* trirutile-type nickel tantalate: HSE06 theoretical widest gap near the Fermi level 4.274 eV, theoretical gap between filled and empty levels 4.274 eV, largest spin moment on one atom 1.755 μB [experiment: ordered moment = 1.93 μB (for Ni, at 2 K, by neutron diffraction, on a powder)]
* Ba2AuO2Cl (R-3m), neutral Au vacancy, 42-atom cell: mBEEF theoretical widest gap near the Fermi level 2.987 eV, theoretical gap between filled and empty levels 0.000 eV
* delafossite silver indium oxide (R$\bar{3}$m), palladium substitutional on indium (Pd$_\text{In}$), 1 in 7: PBE0 (remark: doubtful: the run may have ended in a false, metastable or unconverged electronic or spin state) theoretical widest gap near the Fermi level 1.595 eV, theoretical gap between filled and empty levels 0.000 eV [experiment: undoped AgInO2 (α, delafossite, R-3m): band gap = 1.92 eV]
* ZnAs$_2$F$_{12}$ (P$\bar{1}$): M05-2X theoretical widest gap near the Fermi level 10.59 eV, theoretical gap between filled and empty levels 10.59 eV
* B$_3$P$_2$As (P3m1), neutral vacant phosphorus site (Va$_\text{P}$) (site 1 of 2), 24-atom cell: LAK (remark: doubtful: the cell, or its vacuum, may be too small for this result) theoretical widest gap near the Fermi level 1.393 eV, theoretical gap between filled and empty levels 1.393 eV
* Ge3Si (Pmm2): r²SCAN theoretical widest gap near the Fermi level 0.278 eV, theoretical gap between filled and empty levels 0.278 eV
* Cd$_2$Zn$_5$Te$_7$ (R3m), neutral vacant tellurium site (Va$_\text{Te}$) (site 2 of 7), 42-atom cell: HSE12 theoretical widest gap near the Fermi level 2.041 eV, theoretical gap between filled and empty levels 2.041 eV
* ordered MoS$_{1.75}$Te$_{0.25}$ (Cm): MS-B86bl theoretical widest gap near the Fermi level 0.708 eV, theoretical gap between filled and empty levels 0.708 eV
* Ga3Al4P6As (Cm), In substituting for Ga (site 1 of 3), 1 in 9: HSE06 theoretical widest gap near the Fermi level 2.192 eV, theoretical gap between filled and empty levels 2.192 eV
* dicadmium stannate (Cd$_2$SnO$_4$) (Pbam), selenium substitutional on oxygen (Se$_\text{O}$) (5-fold site), 1 in 16: HSE06 theoretical widest gap near the Fermi level 1.301 eV, theoretical gap between filled and empty levels 1.301 eV
* In2GaP3 (Pmm2), neutral Ga vacancy, 24-atom cell: PBEsol (remark: doubtful) theoretical widest gap near the Fermi level 0.519 eV
* In2Al5Sb7 (Imm2): rMS-RPBEl theoretical widest gap near the Fermi level 1.133 eV, theoretical gap between filled and empty levels 1.133 eV